When SnSe2 (P-3m1) is measured, the smallest direct gap is 1.62 eV (optical measurement). Within SCAN, 1T-SnSe2 (P-3m1) is found to have a calculated lowest direct bandgap of 1.39 eV.